Computed values

At the PBEsol level, alpha-cristobalite SiO₂ (P4₁2₁2, No. 92) shows an atomic volume of 14.9 Å³ per atom. Measurements on it find a volume of 14.27 Å³/atom (diffraction).
According to PBE, cubic perovskite SrCoO₃ has a D(E) averaged from about 0.2 eV below to about 0.2 eV above EF of 0.683 states/eV per atom, a degree of spin polarisation around EF of -73.70 % and a largest atomic spin magnetic moment of 1.847 Bohr magnetons. Measurements on it find an ordered moment of 2.5 μB (cubic perovskite, single crystal, for Co, high-pressure synthesis).
At the LDA level, ordered Cd₀.₇₅Hg₀.₂₅Te (P4̄3m, No. 215) (-1% (001) biaxial strain) shows a strain energy of 0.944 meV/atom and a mean in-plane normal stress in the tension-positive convention of -0.429 GPa.
At the PBE level, ordered InAl₀.₅Ga₀.₅MgO₄ (Pm, No. 6) (ε_[001] = +2%, uniaxial) shows a longest In bond length in the first coordination shell of 2.252 Å and an average lateral strain of -0.585 %.
According to MACE-MPA-0 (machine-learned potential), σ-Ta2Al (P42/mnm) has an atomic volume of 17.2 Å³ per atom.
According to rSCAN, the Mg-Ag-Au compound Mg₄Ag₃Au (Im3̄m, No. 229) has a computed band-gap energy of 0.00 eV.
According to SevenNet-l3i5 (machine-learned potential), the yttrium oxide Y₂O₃ (P4̄m2, No. 115) has an isotropic shear modulus μ (Hill approximation) of 40.36 GPa, a VRH-averaged elastic modulus E of 108.5 GPa, an elastic modulus C11 of 193.8 GPa, an elastic modulus C12 of 110.1 GPa, an elastic modulus C13 of 59.14 GPa and an elastic modulus C33 of 203.0 GPa. In the lab, Y2O3 (Ia-3) shows a shear modulus of 65.9 GPa (ceramic, dynamic elastic sphere resonance) and a Young's modulus of 170 GPa (ceramic).
According to PBE, the scandium nickel boride Sc₂Ni₅B₄ (Pbam, No. 55) has an atomic volume of 10.3 Å³ per atom.